Within PBE0@PBE, an atomically thin sheet of 2H epsilon-gallium selenide (2L) is found to have an ionization potential (IP) of 6.2 eV. Experimentally, GaSe (P-6m2) has an ionisation energy of 5.4 eV (ultraviolet photoemission in ultrahigh vacuum).
MgGeO2 (001) (Pnma) (5.0 Å thick layer) was studied in PBEsol, where its ionization potential (IP) equals 6.0 eV.
Al3P2As (100) (Imm2) (7.8 Å thick layer) was studied in LDA, where its ionization potential (IP) equals 5.8 eV.
Cu2CdTiS4 (100) (I-42m) (13.6 Å thick layer) was studied in r²SCAN, where its ionization potential (IP) equals 6.4 eV.
The (001) facet of galena (lead sulfide) (12.0 Å thick layer) was studied in r²SCAN, where its ionization potential (IP) equals 4.7 eV. In experiments on PbS (Fm-3m), the ionisation energy is 5 eV (photoemission threshold).
NaBiO2 (001) (C2/c) (4.8 Å thick layer) was studied in revPBE, where its ionization potential (IP) equals 4.5 eV.
Within PBEsol, Mg2SnSiN4 (100) (I-4) (9.4 Å thick layer) is found to have an ionization potential (IP) of 5.2 eV.
An atomically thin sheet of Ge2SbAlS5 (P3m1) (1 layer thick) was studied in rev-vdW-DF2 (remark: doubtful), where its ionization potential (IP) equals 5.1 eV.
A sheet of ZnCd3Se4 (I-42m) (5 layers) was studied in rVV10, where its ionization potential (IP) equals 5.8 eV.
Ga2Al3P2As3 (100) (Imm2) (8.0 Å thick layer) was studied in PBE, where its ionization potential (IP) equals 5.3 eV.
ordered Sn0.5Ge0.25Si0.25 (11-20) (P3m1) (8.4 Å slab, dangling bonds saturated with H) was studied in r²SCAN, where its ionization potential (IP) equals 4.7 eV.
Within LDA, MgAl2N2 (11-20) (R-3m) (9.1 Å thick layer) is found to have an ionization potential (IP) of 4.3 eV.
The (010) surface of Zn2SSe (Cm) (9.7 Å film) was studied in HSE06@PBE, where its ionization potential (IP) equals 6.6 eV.
An atomically thin sheet of TiZrSnS6 was studied in r²SCAN, where its ionization potential (IP) equals 6.6 eV.
AlBN2 (11-20) (P3m1) (7.1 Å thick layer) was studied in r2SCAN+rVV10, where its ionization potential (IP) equals 5.2 eV.
Within PBE+D3(BJ), a sheet of Sc2SeTe2 (R-3m) (1 layer) is found to have an ionization potential (IP) of 5.1 eV.